Simulation summary

With PBEsol, we obtain for Ge2STe in Pm (+3% shear strain between [001] and [010]) a mean distance to the nearest neighbour of 2.551 Å, a shortest distance from S to its first shell of neighbours of 2.428 Å and a longest distance from S to its first shell of neighbours of 2.562 Å.

With PBE, we obtain for PX-phase PbTiO3 (biaxially strained by +2.25% in the (001) plane) an energy relative to the unstrained cell of 3.571 meV/atom and a mean in-plane stress, positive in tension of 1.583 GPa.

Calculations on NbMoO5 in Amm2, no. 38 with PBE yield a volume of 13.8 Å³ per atom.

Calculations on InGaNAs in Pm, no. 6 (biaxially strained by +1% in the (001) plane) with MACE-MPA-0 (machine-learned potential) yield an energy relative to the unstrained cell of 1.480 meV/atom and a mean in-plane stress, positive in tension of 1.216 GPa.

Calculations on TiW3 in C2/m, no. 12 (uniaxial strain ε = -1% along [010]) with r²SCAN yield a density of states within about 0.2 eV of the Fermi level of 0.678 states/eV per atom, an energy relative to the unstrained cell of 1.247 meV/atom and a uniaxial stress, positive in tension of -2.613 GPa.

In the lab, SrTiO3 (Pm-3m) shows a volume of 11.91 Å³/atom (diffraction). With MACE-MPA-0 (machine-learned potential), we obtain for SrTiO3 in P4mm a volume of 12.4 Å³ per atom.

With PET-MAD-S 1.6 (machine-learned potential), we obtain for spinel CdIn2O4 in Fd-3m (+1.5% biaxial strain in the (001) plane) an energy relative to the unstrained cell of 2.324 meV/atom and a mean in-plane stress, positive in tension of 1.802 GPa.

When unstrained FePSe3 (rhombohedral, R-3) is measured, the optical gap is 1.3 eV. With PBEsol, we obtain for FePSe3 in R-3, no. 148 (-1.5% biaxial strain in (0001), no Poisson relaxation) (remark: doubtful) a calculated band gap of 0.00 eV.

Calculations on MgNb2O6 in P2/c, no. 13 with revPBE yield a hole mass (harmonic mean over directions) of 3.224 m_e.

With PBE, we obtain for AlGaO3 in R3c, no. 161 (biaxially strained by +2.4% in the (0001) plane) a hole mass (harmonic mean over directions) of 1.902 m_e, an energy relative to the unstrained cell of 16.01 meV/atom and a mean in-plane stress, positive in tension of 11.12 GPa.

Calculations on PdNi6Al in P4/mmm with PBE yield a density of states within about 0.2 eV of the Fermi level of 1.257 states/eV per atom, a spin polarisation near the Fermi level of -57.04 % and a largest spin moment on one atom of 0.465 μB.

With EAM (force field), we obtain for NiAl in P2_13, no. 198 (remark: without LO-TO splitting) a highest zone-center phonon frequency of 311 cm⁻¹.